Task: estimate the r2SCAN meta-GGA result for Ta4MoC4 [I4/m].
Answer: E_form -0.6 eV/atom

Q: What does r²SCAN+U+rVV10 give for monoclinic Ti4TaO8 [C2/m]?
A: The shear modulus is 71 GPa and the modulus of elasticity is 170 GPa.

In experiments on As2SeS2 (amorphous), the optical gap is 1.79 eV (298 K, glass; edge at 15% transmission, 0.178 cm thick (absorption about 8 cm-1), optical transmission).
Q: What does HSE06 hybrid DFT give for rhombohedral As2SeS2 [R-3m]?
A: The calculated band gap is 1.2 eV.

Task: estimate the HSEsol result for tetragonal Ag4Zn7BeIn4Te16 [I-4].
Answer: volume 30 Å^3/atom

Q: What does r²SCAN+U+rVV10 give for monoclinic Na2CuF4(1 0 -1) surface [P2_1/c]?
A: The surface energy is 0.5 J/m^2.

Task: estimate the r2SCAN meta-GGA result for orthorhombic LaTaON2 (lanthanum tantalum oxynitride) [Fmmm].
Answer: volume 13 Å^3/atom

Task: estimate the DD-RSH-CAM with spin-orbit coupling result for tetragonal KAlTe2 [I4/mcm].
Answer: calculated bandgap difference (lowest direct − fundamental, DD-RSH-CAM) 0.25 eV

Task: estimate the DD-RSH-CAM result for orthorhombic Be2PN3 [Cmc2_1].
Answer: calculated band gap 7.3 eV

Task: estimate the r²SCAN+rVV10 result for antiperovskite Sc3AlC(1 1 0) surface.
Answer: surface energy 2.0 J/m^2

Q: What does r²SCAN+rVV10 give for H in an interstitial position (H_{i}) in pyrite-type palladium diantimonide?
A: The Eb of one added H atom is -0.81 eV, the relaxation volume Ω_rel of an interstitial hydrogen atom is 8.8 Å^3 and the total magnetic moment of the cell with one extra H atom relative to the pristine cell is 0.00 Bohr magnetons.

Task: estimate the r2SCAN meta-GGA result for trigonal ZrTi2O6(10-11) surface [P-31m].
Answer: surface energy 0.9 J/m^2

In experiments on VOCl (Pmmn), the volume is 16.44 Å³/atom (diffraction).
Q: What does r2SCAN meta-GGA give for orthorhombic VOCl (vanadium(III) oxychloride) [Pmmn]?
A: The volume is 17 Å^3/atom.